First-principles data

Formula & Space group & Case & Method & Remark & Result & experimental value \\
\hline
cubic SrTiO3 & Pm-3m & +1% uniaxial strain along [001] & DFT-PBE & - & lowest q = 0 optical phonon frequency ν$_{opt}$ (minus sign if imaginary) -173.2 cm^-1 & - \\
EuBaTi$_{2}$O$_{6}$ & P4/mmm & - & DFT-PBEsol & - & volumetric mass density 6.578 g/cc; mean nearest-neighbour distance 2.111 angstrom; lattice constant a 3.933 angstrom; lattice constant c 7.849 angstrom; average distance from the Ba site to its 12 nearest neighbors 2.832 angstrom & - \\
Cs$_{2}$YAuCl$_{6}$ & Fm-3m & - & PET-MAD-S 1.6 (machine-learned potential) & - & enthalpy of formation -2.03 eV/atom & - \\
In$_{3}$SbP$_{2}$ & I-4m2 & -1.5% biaxial (110) strain at constant perpendicular cell length & LDA+SOC & without LO-TO splitting & highest optical phonon frequency at Γ 320 cm^-1 & In3SbP2 (alloy, F-43m): highest zone-centre phonon 295 cm⁻¹ (film, room-temperature Raman scattering) \\
trigonal Te & P3121 & - & PBE+D3 & - & lowest q = 0 optical phonon frequency ν$_{opt}$ (minus sign if imaginary) 80.46 cm^-1 & - \\
Ba$_{2}$OTe & P3m1 & - & SevenNet-0 (machine-learned potential) & doubtful: the cell is unstable against strain in DFT & elastic stiffness c11 17.65 GPa; elastic stiffness c12 26.82 GPa; elastic stiffness c13 11.48 GPa; elastic stiffness c33 59.46 GPa; elastic stiffness c44 -4.14 GPa & - \\
ZnSiN$_{2}$ & R3m & - & DFT-PBEsol & - & theoretical direct gap E$_{g}$,dir 0.684 eV & - \\
Ge$_{2}$Sb$_{2}$Te$_{5}$ & Cm & biaxially strained by +3.6% in the (100) plane & PET-OMAD-S (machine-learned potential) & - & E$_{strained}$ − E$_{unstrained}$ 19.77 meV per atom; average in-plane normal stress (+ tensile, − compressive) 2.670 GPa & - \\
post-perovskite CaIrO$_{3}$ & - & external pressure of 16 GPa & optB88-vdW & doubtful & net magnetic moment μ 0.00 Bohr magnetons per atom & CaIrO3 (Cmcm) at ambient pressure: saturation moment per atom 0.008 μB (polycrystal, 5 K, SQUID magnetometry) \\
Ruddlesden–Popper Sr3V2O7 & I4/mmm & +1% uniaxial strain along [001] & DFT-PBEsol & - & volume 12.2 Å³ per atom & - \\
YScAl$_{2}$N$_{4}$ & P2/m & biaxially strained by -0.5% in the (001) plane & HSEsol & - & theoretical direct gap E$_{g}$,dir 1.645 eV & - \\
Ag$_{2}$InNbO$_{5}$ & P4mm & - & DFT-r2SCAN & - & volume 14.4 Å³ per atom & - \\
Si$_{5}$C$_{7}$ & Cm & biaxially strained by -1% in the (010) plane & r2SCAN+D3(BJ) & - & density of electronic states g(E) within roughly 0.4 eV on either side of the Fermi level 0.083 states/eV per atom & - \\
Cd2Sb2Te5 & P-3m1 & +0.75% uniaxial strain along [11-20] & PET-OMat-S+D3(BJ) (machine-learned potential) & - & volume 29.5 Å³ per atom & - \\
ordered InP$_{0.75}$As$_{0.25}$ & Amm2 & - & DFT-PBEsol & - & volume 26.1 Å³ per atom & - \\
CuP$_{2}$SbSe$_{6}$ & C2 & - & MACE-MPA-0+D3(BJ) (machine-learned potential) & without LO-TO splitting & highest optical phonon frequency at Γ 425 cm^-1 & - \\